Computed values

We ran PBEsol on Mg3Zn5O8 (P3m1) (P3m1 order with 38% unlike pairs) and found that its average volume per atom is 12 Å3/atom.

When ordered Cd0.5Zn0.5Te (P3m1) (uniaxial strain ∥ [11-20]: -2%) is calculated with rev-vdW-DF2, the average volume per atom is 33 Å3/atom.

We ran PBEsol on 4H-germanium (P6_3/mmc) and found that its frequency of the lowest Γ-point optical mode (negative values denote imaginary frequencies) is 42.67 cm^-1.

When CuCo6 (Cmcm) is calculated with LDA (remark: doubtful: it includes the strain energy of another functional's geometry), the formation energy is 0.3 eV/atom.

When linnaeite (tricobalt tetrasulfide) is calculated with r2SCAN, the near-Fermi-level density of states (DOS, window half-width ≈ 0.4 eV) is 0.651 states/eV per atom.

When Mg5CdO6 (C2/m) is calculated with LDA, the electron band mass is 0.32 m_0.

We ran PET-OMat-S (machine-learned potential) on RhCuAl2 (P4mm) and found that its single-crystal elastic constant C11 is 122.6 GPa, its single-crystal elastic constant C12 is 160.9 GPa, its single-crystal elastic constant C13 is 100.9 GPa, its single-crystal elastic constant C33 is 249.4 GPa and its single-crystal elastic constant C44 is 84.77 GPa.

We ran PBEsol on SbAlP2 (R3m) (remark: doubtful) and found that its near-Fermi-level density of states (DOS, window half-width ≈ 0.2 eV) is 0.103 states/eV per atom.

We ran PET-OMAD-S (machine-learned potential) on ordered Hf0.25Zr0.75Si (Pm) and found that its B_0 is 137 GPa.

We ran PBE on PdNiSi2 (P2_1/m) (+1.5% (001) biaxial strain) and found that its maximum first-shell Pd–neighbour separation r_max is 2.864 Å and its strain along the (001) plane normal is -1.545 %.

When LaMn5As3 (Cmcm) is calculated with PBE, the highest spin magnetic moment among all atomic sites is 2.230 Bohr magnetons.

We ran LDA on a sheet of Cu3GeSe4 (on the lattice of Sn3GeSe4) and found that its theoretical band-gap energy is 0.0 eV.

We ran LAK on PdPtNi6 (P4/mmm) (remark: doubtful: it includes the strain energy of another functional's geometry) and found that its formation energy is 0.0 eV/atom.

When InGa3P4 (P3m1) is calculated with PBEsol, the theoretical band-gap energy is 0.7 eV.

When Na2AuAlCl6 (P4/mmm) is calculated with PET-MAD-S 1.6 (machine-learned potential), the frequency of the lowest Γ-point optical mode (negative values denote imaginary frequencies) is -169.9 cm^-1.

We ran LAK on Sr2HfZrO6 (P4/mmm) and found that its electron band mass is 0.53 m_0.

We ran SevenNet-0 (machine-learned potential) on InFeO3 (Pm-3m) and found that its average volume per atom is 11 Å3/atom. As measured, InFeO3 (P63/mmc) has a volume of 11.67 Å³/atom (296 K, diffraction).

We ran PW91 on Li2In2SSe3 (C2) and found that its harmonic mean of the directional hole effective masses is 0.457 m_0.

We ran GW (G0W0 from LDA) on antifluorite lithium sulfide (Fm-3m) (+2.4% (110) biaxial strain) and found that its theoretical lowest direct band-gap energy E_dir is 5.705 eV.

We ran PBE on Bi2CoAlO6 (P4/mmm) and found that its near-Fermi-level density of states (DOS, window half-width ≈ 0.2 eV) is 0.299 states/eV per atom, its spin polarisation of the electronic states near the Fermi level is -57.92 % and its highest spin magnetic moment among all atomic sites is 0.521 Bohr magnetons.

When HfSn3O8 (Cmmm) (at 3 GPa) is calculated with PBEsol, the average volume per atom is 11 Å3/atom.

We ran GW (G0W0 from LDA) on TiOF2 (P4/mmm) (at 1.5 GPa) (remark: doubtful: the step to a band edge, which was taken from another method's bands, may not hold here) and found that its theoretical band-gap energy is 4.2 eV. In the lab, TiOF2 (cubic, Pm-3m) at ambient pressure shows a band gap of 2.97 eV (powder, UV-Vis diffuse reflectance).

When ZrRuCo5Ge6 (Cmm2) is calculated with PBEsol, the average volume per atom is 13 Å3/atom.

When TiCo2Al2 (I4/mmm) (+1% (001) biaxial strain) is calculated with PBE, the near-Fermi-level density of states (DOS, window half-width ≈ 0.2 eV) is 0.930 states/eV per atom, the spin polarisation of the electronic states near the Fermi level is -23.75 %, the highest spin magnetic moment among all atomic sites is 1.339 Bohr magnetons, the strain-induced change in total energy is 0.823 meV/atom and the direction-averaged in-plane stress σ_ip (positive for tension) is 0.894 GPa.